First-principles data

monoclinic BaSbTe$_2$F (space group No. 14)
functional: HSE06+D3(BJ)
calculated smallest direct gap: 0.905 eV

coesite (SiO$_2$), under biaxial strain of -2% in the (100) plane
functional: GGA-PBEsol
calculated smallest direct gap: 5.969 eV
observed: unstrained SiO2 (P42/mnm): optical gap 8.75 eV (single crystal, 290 K, optical absorption threshold)

monoclinic Ca$_3$V$_2$O$_8$ (space group No. 12), -2.25% uniaxial strain parallel to [010]
functional: evGW@r²SCAN
calculated smallest direct gap: 7.193 eV
observed: unstrained Ca3V2O8 (R3c): optical gap 3.5 eV (fundamental absorption boundary, optical absorption)

tetragonal Rb$_2$CaMgSb$_2$ (space group No. 115), at the lattice parameters of Rb$_2$CaMgBi$_2$
functional: DD-RSH-CAM
calculated smallest direct gap: 1.779 eV

trigonal HfSn$_4$Se$_{10}$ (space group No. 164)
functional: rSCAN
calculated smallest direct gap: 1.185 eV

orthorhombic Y$_3$NbO$_7$ (space group No. 63), under biaxial strain of +1.6% in the (001) plane
functional: GW (G0W0 from r²SCAN)
calculated smallest direct gap: 4.951 eV

CdGePSb (space group I212121)
functional: HSE06
calculated smallest direct gap: 0.512 eV

B3 BeS, under biaxial strain of +2% in the (001) plane
functional: HSE06
calculated smallest direct gap: 6.704 eV
hole mass (harmonic mean over directions): 0.462 m_e
energy relative to the unstrained cell: 6.130 meV/atom
mean in-plane stress, positive in tension: 3.397 GPa